Simulation summary

With r2SCAN, we obtain for the B₃SbAs₂ (010) surface in Imm2 (15.7 Å film) an avg. NN distance rNN of 2.097 Å, a slab thickness d between the centres of the outermost atoms of 14.37 Å and a separation of the closest pair of atoms of 2.067 Å.
Calculations on the ordered Co₂Hf₀.₅Zr₀.₅Si₂ (010) surface in C2/m (7.5 Å film) with PBE yield a work function Φ of 4.5 eV.
Calculations on the (100) surface of Sn2Ge3 in C2/m (18.7 Å film, hydrogen-capped) with MACE-MPA-0 (machine-learned potential) yield an excess energy per unit surface area vs. the bulk and free H₂ molecules of 0.375 J/m^2.
As measured, ZrAl3 (I4/mmm) has a volume of 17.28 Å³/atom (diffraction). With PET-OMAD-S (machine-learned potential), we obtain for tetragonal zirconium trialuminide an atomic volume of 17 Å3/atom.
With PBEsol, we obtain for L12 Pd₃Au (remark: doubtful) a D(E) averaged from about 0.4 eV below to about 0.4 eV above EF of 1.199 states/eV per atom.
Calculations on vacancy-ordered double perovskite rubidium hafnium chloride in Fm3̄m with PBE yield a heat of formation of -2.0 eV/atom.
Calculations on substitutional nitrogen on the oxygen site (N(O)) in ilmenite-type lithium niobate (1 in 24) with PBEsol yield a net μ_spin per cell of 1 μB and a largest single-site spin moment (m_max) of 0.548 μB.
With r2SCAN, we obtain for In4Ga2As5P in Cm a D_calc of 5.348 g/cm^3, an avg. NN distance rNN of 2.498 Å, a cell parameter a of 7.260 Å, a b-axis lattice constant of 12.57 Å, a unit-cell edge length c of 7.260 Å and a lattice angle β of the conventional cell of 109.8 deg.